At the PET-OMat-S (machine-learned potential) level, rhombohedral CuBS₂ (R3m) (remark: without LO-TO splitting) shows a highest optical phonon frequency at Γ of 813 cm-1.

According to Stillinger-Weber (force field), trigonal ordered Hg₀.₅Cd₀.₅S₀.₅Se₀.₅ (P3m1) (remark: without LO-TO splitting) has a highest optical phonon frequency at Γ of 344 cm-1.

According to GGA-PBEsol, WC-type molybdenum mononitride ((0001) in-plane biaxial strain of +2.4%, no out-of-plane cell relaxation) (remark: without LO-TO splitting) has a highest optical phonon frequency at Γ of 472 cm-1.

According to r2SCAN meta-GGA, matlockite (PbFCl) (P4/nmm) (remark: without LO-TO splitting) has a highest optical phonon frequency at Γ of 293 cm-1.

At the PET-OMat-S (machine-learned potential) level, a sheet of Sn2STe (+1% biaxial strain in its plane) (remark: without LO-TO splitting) shows a highest optical phonon frequency at Γ of 267 cm-1.

At the PET-MAD-S 1.6 (machine-learned potential) level, tetragonal ordered In₀.₅Al₀.₅P (P4̄m2) ((001) biaxial strain, ε = +0.8%) (remark: without LO-TO splitting) shows a highest optical phonon frequency at Γ of 402 cm-1.

At the rigid-ion Morse (force field) level, SnGeSiO6 (P2) (remark: without LO-TO splitting) shows a highest optical phonon frequency at Γ of 1050 cm-1.

In experiments on unstrained Te (P3221), the highest zone-centre phonon is 141 cm⁻¹ (Raman at room temperature). At the PBE+D3(BJ) level, trigonal tellurium ((0001) in-plane biaxial strain of +3.6%, no out-of-plane cell relaxation) (remark: without LO-TO splitting) shows a highest optical phonon frequency at Γ of 128 cm-1.

According to GGA-PBEsol, a free-standing 2D crystal of AgBiPCl (biaxial in-plane strain ε = -1%) (remark: without LO-TO splitting) has a highest optical phonon frequency at Γ of 310 cm-1.

According to AM05, rock-salt SnS (Fm-3m) (remark: without LO-TO splitting) has a highest optical phonon frequency at Γ of 38 cm-1.

At the PET-OMat-S+D3(BJ) (machine-learned potential) level, orthorhombic ordered Ge₀.₅Si₀.₅O₂ (Cmmm) (fixed TiSiO₄ cell) (remark: without LO-TO splitting) shows a highest optical phonon frequency at Γ of 799 cm-1.

In experiments on In2O3 (R-3c), the highest zone-centre phonon is 590 cm⁻¹ (the highest Raman-active mode, of Eg symmetry, at room temperature, by Raman scattering, on a powder). At the GGA-PBE level, corundum-type diindium trioxide (R3̄c) ((0001) biaxial strain, ε = -2%) (remark: without LO-TO splitting) shows a highest optical phonon frequency at Γ of 590 cm-1.

According to GGA-PBE, trigonal Pb₂CdS₃ (P3̄m1) (remark: without LO-TO splitting) has a highest optical phonon frequency at Γ of 234 cm-1.

At the PBE+D3(BJ) level, hexagonal WHfSe₂Te₂ (P6̄m2) (remark: without LO-TO splitting) shows a highest optical phonon frequency at Γ of 295 cm-1.

According to PBE+D3, CdZnTe2 (P3m1) (remark: without LO-TO splitting) has a highest optical phonon frequency at Γ of 192 cm-1.

According to PET-MAD-S 1.6 (machine-learned potential), monoclinic Bi₂CuSn (Pm) (remark: without LO-TO splitting) has a highest optical phonon frequency at Γ of 148 cm-1.